Computed values

[SCAN+rVV10] AgInPtO4 (space group Imma), Ge substituting for In, 1 in 4: calculated width of the largest electronic gap close to EF = 0.932 eV, calculated E_LUMO − E_HOMO = 0.000 eV
[mBEEF] perovskite zinc metagermanate (space group Pnma, orthorhombic), In substitutional on Ge, 1-in-8 replacement: calculated width of the largest electronic gap close to EF = 2.486 eV, calculated E_LUMO − E_HOMO = 0.000 eV
[DFT-HSE06] BiAlB2O6 (space group C2), Zn substituting for Al, 1 in 4: calculated width of the largest electronic gap close to EF = 4.630 eV, calculated E_LUMO − E_HOMO = 0.763 eV, total magnetization of the cell = 1 μ_B, maximum atom-resolved spin moment = 0.230 μ_B
[DFT-HSE06] rhombohedral CdZn3SnO6 (space group R3m, rhombohedral): calculated width of the largest electronic gap close to EF = 1.375 eV, calculated E_LUMO − E_HOMO = 1.375 eV
[PBEsol+D3(BJ)] cubic beryllium oxide (space group Pm-3n, cubic): calculated width of the largest electronic gap close to EF = 5.223 eV, calculated E_LUMO − E_HOMO = 5.223 eV; vs experiment: BeO (wurtzite, P63mc): band gap = 10.5 eV (approximate value)
[DD-RSH-CAM] tetragonal Cs3Au2I (space group P4/mmm, tetragonal), Zn substitutional on Au, 12.5% Zn substitution (remark: doubtful: a missing or small moment may come from starting with too little spin, or none): calculated width of the largest electronic gap close to EF = 1.441 eV, total magnetization of the cell = 0.000 μ_B, maximum atom-resolved spin moment = 0.000 μ_B
[r2SCAN+rVV10] cubic HfVF6 (space group Fm-3m, cubic), Cr substitutional on vanadium, 1-in-4 replacement: calculated width of the largest electronic gap close to EF = 1.292 eV
[DFT-r2SCAN] monoclinic Mo4S3Se2Te3 (space group Pm, monoclinic), Br substitutional on Se (site 2 of 2), 1-in-4 replacement: calculated width of the largest electronic gap close to EF = 0.560 eV, calculated E_LUMO − E_HOMO = 0.000 eV
[DFT-HSE06] orthorhombic molybdenum tribromide (space group Pmmn, orthorhombic): calculated width of the largest electronic gap close to EF = 2.964 eV, calculated E_LUMO − E_HOMO = 2.964 eV, maximum atom-resolved spin moment = 2.121 μ_B
[DSH] Mg2InSbN4 (space group Pmn21), As substituting for Sb, 1 in 4: calculated width of the largest electronic gap close to EF = 2.894 eV, calculated E_LUMO − E_HOMO = 2.894 eV
[DFT-HSE06] BaSrNCl (space group R3m): calculated width of the largest electronic gap close to EF = 2.533 eV, calculated E_LUMO − E_HOMO = 2.533 eV
[DFT-HSE06] β-B3Si, S substitutional on B (site 2 of 4), 1-in-48 replacement: calculated width of the largest electronic gap close to EF = 1.050 eV, calculated E_LUMO − E_HOMO = 0.000 eV; vs experiment: undoped B3Si (Imma): band gap = 2.0 eV (diffuse reflectance)
[DFT-HSE06] monoclinic Ag2GeSeTe2 (space group Cm, monoclinic), Pb substitutional on Ge, 1-in-6 replacement: calculated width of the largest electronic gap close to EF = 0.443 eV, calculated E_LUMO − E_HOMO = 0.443 eV
[DFT-HSE06] chalcopyrite copper aluminum diselenide, In substitutional on Cu, 10% In substitution: calculated width of the largest electronic gap close to EF = 1.196 eV, calculated E_LUMO − E_HOMO = 1.196 eV; vs experiment: undoped CuAlSe2 (chalcopyrite, I-42d): band gap = 2.7 eV (298 K)
[B1WC] trigonal Sr2OsO6 (space group P-3, trigonal): calculated width of the largest electronic gap close to EF = 1.939 eV, calculated E_LUMO − E_HOMO = 1.939 eV
[DFT-HSE06] triclinic In6AlP5Sb2 (space group P1, triclinic), Ge substitutional on Sb (site 1 of 2), 1-in-4 replacement: calculated width of the largest electronic gap close to EF = 0.372 eV, calculated E_LUMO − E_HOMO = 0.000 eV